Simulation summary

B2AsN (P-4m2) (+1.5% biaxial strain in the (001) plane) was studied in MACE-MPA-0 (machine-learned potential) (remark: doubtful: it relaxed to a cell whose proportions differ from the given one's by over 8%), where its volume equals 9.9 Å³ per atom.

Within HSE06, In2AlNAs2 (P3m1) is found to have an elastic constant C33 of 162.4 GPa, an elastic constant C44 of 29.15 GPa, a Poisson's ratio (Hill average) of 0.317, a Vickers hardness (empirical estimate) of 4.903 GPa, a longitudinal speed of sound in a polycrystal of 4.757 km/s and a transverse speed of sound in a polycrystal of 2.465 km/s.

Ga3AlP2Sb2 (P3m1) was studied in WC, where its density of states within about 0.2 eV of the Fermi level equals 0.045 states/eV per atom.

Nb6IrPt (Pm-3) was studied in LAK (remark: doubtful: it includes the strain energy of another functional's geometry), where its energy of mixing from Nb3Pt and Nb3Ir in the Pm-3n structure equals -0.396 meV/atom.

Within PBEsol, Y2Sc6O (Fm-3m) is found to have a lowest optical phonon at the zone centre (negative if imaginary) of 96.18 cm⁻¹.

In the lab, AlP (F-43m) shows a refractive index of 3.03 (near band-gap wavelength). In the lab, AlP (zinc-blende, F-43m) shows an electronic permittivity of 7.5. Within PBEsol, AlP (aluminum phosphide) (P42/mnm) is found to have a lowest optical phonon at the zone centre (negative if imaginary) of 40.84 cm⁻¹, a mean electronic relative permittivity of 8.078 and a long-wavelength refractive index (mean over directions) of 2.842.

Within PBEsol, LiVCoAl (F-43m) (under biaxial strain of +2.4% in the (001) plane, other dimensions fixed) (remark: without LO-TO splitting) is found to have a top optical phonon of 506 cm⁻¹.

Within PBEsol, TlInSeCl6 (I-4) (-0.8% [001] uniaxial strain) (remark: without LO-TO splitting) is found to have a top optical phonon of 291 cm⁻¹.

Within LDA, BaAg2S2 (P-3m1) is found to have a lowest optical phonon at the zone centre (negative if imaginary) of 52.32 cm⁻¹.

SrLiBi (P63/mmc) was studied in B1WC, where its volume equals 28.6 Å³ per atom.

Within PET-OMAD-S+D3(BJ) (machine-learned potential), Sc3In3TiSe8 (R-3m) is found to have an energy of formation of -1.15 eV per atom.

Within r²SCAN+SOC, La2AgAuIn2Ga4 (C2) (-0.8% (001) biaxial strain) is found to have a density of states within about 0.2 eV of the Fermi level of 0.292 states/eV per atom.

Li2AuInCl6 (R3) was studied in r²SCAN, where its hole mass (harmonic mean over directions) equals 1.845 m_e.

Ag2CdGeSeTe3 (Cm) was studied in PBEsol, where its shear modulus (Hill average) equals 14.36 GPa, its Young's modulus (Hill average) equals 39.08 GPa, its Poisson's ratio (Hill average) equals 0.361, its longitudinal speed of sound in a polycrystal equals 3.309 km/s, its transverse speed of sound in a polycrystal equals 1.544 km/s and its elastic Debye temperature equals 167.1 K.

Within MACE-MPA-0 (machine-learned potential), PtAu3 (P-6m2) is found to have an energy of formation of 0.04 eV per atom.

In the lab, unstrained Al2O3 (R-3c) shows a volume of 8.47 Å³/atom (diffraction). Within vdW-DF3-opt2, Al2O3 (aluminum oxide) (R3m) (+1.5% (0001) biaxial strain) is found to have a volume of 9.4 Å³ per atom.

Within r²SCAN, Zr2GaSb3 (P-4m2) is found to have a resistivity from phonons at 300 K (in the basal plane) of 22.46 μΩ cm, a resistivity from phonons at 300 K (along c) of 150.9 μΩ cm, an electron-phonon coupling constant λ of 0.409 and an electrons' mean free path at 300 K of 8.066 nm.

Within r²SCAN+rVV10, W2SO5 (P4mm) (+1.5% (110) biaxial strain) (remark: doubtful: it relaxed to a cell whose proportions differ from the given one's by over 8%) is found to have a volume of 18.0 Å³ per atom.

Within PBEsol+DMFT, Co5Al4Ge (P4/mmm) (+1% [001] uniaxial strain) is found to have a calculated band gap of 0.00 eV.

CaCu2O3 (Pmmn) was studied in SCAN (remark: doubtful: it includes the strain energy of another functional's geometry), where its energy of formation equals -1.60 eV per atom.

Within PBEsol, Al7PAs6 (R3m) is found to have a bulk modulus of 74 GPa.

Within MACE-MPA-0 (machine-learned potential), MgAg4Zn2Ga (P4/mmm) (remark: doubtful: it relaxed to a cell whose proportions differ from the given one's by over 8%) is found to have a shear modulus (Hill average) of 16.48 GPa, a Young's modulus (Hill average) of 46.07 GPa, an elastic constant C11 of 113.1 GPa, an elastic constant C12 of 39.27 GPa, an elastic constant C13 of 73.05 GPa and an elastic constant C33 of 80.28 GPa.

Within r²SCAN+SOC, WTiN (P2/m) is found to have an energy of formation of -0.76 eV per atom.

InSn2 (I4/mmm) was studied in rMS-RPBEl, where its density of states within about 0.2 eV of the Fermi level equals 0.486 states/eV per atom and its mean Fermi velocity equals 11.20 10⁵ m/s.